[PBE0@PBE] InGaPAs (R3m, no. 160), neutral P antisite on the Ga site, 28-atom supercell: theoretical widest gap in the density of states around E_F = 1.105 eV, theoretical energy gap between occupied and unoccupied states = 1.105 eV
[rSCAN] h-MgO, (10-10) face, slab thickness = 18.3 Å (remark: doubtful: it includes the strain energy of another functional's geometry): γ_surf = 1.25 J/m^2; vs expt.: MgO (Fm-3m): mean surface energy 1 J/m² (298 K, in vacuum or inert gas)
[MACE-MPA-0+D3(BJ) (machine-learned potential)] ScSiGeNbO8 (I-4m2, no. 119): mean atomic volume = 11.1 Å^3/atom
[PBEsol] Li2VAlO4 (Pmmn, no. 59), (100) face, slab thickness = 6.0 Å: E_vac − E_VBM = 2.60 eV
[PBE] CaAgNiP2 (I-4m2, no. 119), (100) face, slab thickness = 8.1 Å (remark: doubtful: it includes the strain energy of another functional's geometry): γ_surf = 0.85 J/m^2
[PBE] ordered Cs0.5Rb0.5H (R-3m, no. 166): lattice parameter along the a axis = 4.408 angstrom, c-axis lattice parameter = 21.71 angstrom
[r²SCAN] Rh2Bi (Fm-3m), neutral Rh vacancy, 24-atom cell: average nearest-neighbor outward relaxation at the defect site = -0.079 angstrom, displacement d_max of the most displaced host atom = 0.079 angstrom
[PBEsol] Ge2SeTe (Cm), (010) surface, 10.1 Å film: theoretical band gap = 0.48 eV
[PBE] Zr3C2 (R3m), Si substituting for C (site 1 of 2), 25% Si: lattice parameter along the a axis = 3.314 angstrom, c-axis lattice parameter = 26.67 angstrom, mean dopant–neighbour distance over the 6 closest atoms = 2.877 angstrom, volume change per atom = 7.076 %
[r²SCAN] Nb2CN (Pmmn): DOS within ~0.2 eV of E_F = 0.397 states/eV per atom
[PBEsol] LuTe (P63/mmc), (10-10) surface, 10.4 Å film: γ_surf = 0.69 J/m^2
[r²SCAN] MgSnGe2O4, ultrathin sheet: max. Γ phonon freq. (computed cell) = 643.5 cm-1
[SevenNet-l3i5 (machine-learned potential)] L12 Ni3Fe (Pm-3m, no. 221): mean atomic volume = 11.1 Å^3/atom; vs expt.: volume 11.14 Å³/atom (diffraction)
[HSE06@PBE] WSSe (R3m, no. 160), ultrathin sheet, thickness of 3 layers: theoretical lowest direct bandgap = 1.224 eV; vs expt.: WSSe (alloy, P63/mmc): optical gap 1.77 eV (1 layer, micro-photoluminescence peak)
[PBE+rVV10L] Ni2B (I4/mcm, no. 140), (101) face, slab thickness = 6.5 Å: workfunction = 4.94 eV
[LDA] TiNi2Al3 (P-3m1), (10-10) surface, 9.7 Å film (remark: doubtful: it includes the strain energy of another functional's geometry): γ_surf = 1.54 J/m^2